When Ni₂V in I4/mmm is calculated with DFT (LDA), the volume is 10.9 Å³/atom. Measurements on Ni2V (Immm) find a volume of 11.57 Å³/atom (diffraction).
We ran r²SCAN+rVV10 on In₃PtPd₂Zr₃ in P6̄2m (on the lattice of Ti3Pd2PtIn3) (remark: doubtful) and found that its density of states within about 0.2 eV of the Fermi level is 0.609 states/eV per atom.
We ran PET-MAD-S 1.6 (machine-learned potential) on Sc₄GeSe₃ in P2/c (-3% biaxial strain in the (001) plane) and found that its energy relative to the unstrained cell is 16.47 meV/atom and its mean in-plane stress, positive in tension is -4.224 GPa.
We ran mBEEF on RhIn in C2/m (remark: doubtful: it includes the strain energy of another functional's geometry) and found that its formation energy is -0.35 eV/atom.
When CuBa₂O₂Cl₂ in I4/mmm is calculated with DFT-PBEsol (remark: doubtful: it includes the strain energy of another functional's geometry), the formation energy is -2.11 eV/atom.
We ran rVV10 on carbon dioxide in Pbcn (-2.25% biaxial strain in the (100) plane, other dimensions held) and found that its lowest optical phonon at the zone centre (negative if imaginary) is -26.85 cm⁻¹.
When Fe₂YSrO₅ in P4/mmm is calculated with PET-OMat-S (machine-learned potential), the volume is 12.9 Å³/atom.
When Ir₂Ti₂Y in I4/mmm is calculated with DFT (r2SCAN), the density of states within about 0.2 eV of the Fermi level is 0.918 states/eV per atom.
When C₇H₄BrNS in P2₁ is calculated with rVV10 (remark: doubtful), the hole mass (harmonic mean over directions) is 3.571 m_e.
When Sr₃AsClBr₂ in P4/mmm (+1% biaxial strain in the (001) plane, other dimensions held) is calculated with LAK, the theoretical band gap is 2.01 eV.
We ran WC on HfMn2Sb2 in I4/mmm and found that its density of states within about 0.2 eV of the Fermi level is 0.670 states/eV per atom, its spin polarisation near the Fermi level is -8.87 % and its largest spin moment on one atom is 2.948 μB.
We ran DFT (LDA) on C7H4Cl2O in P21 (-1.5% biaxial strain in the (001) plane) and found that its theoretical smallest direct gap is 2.672 eV.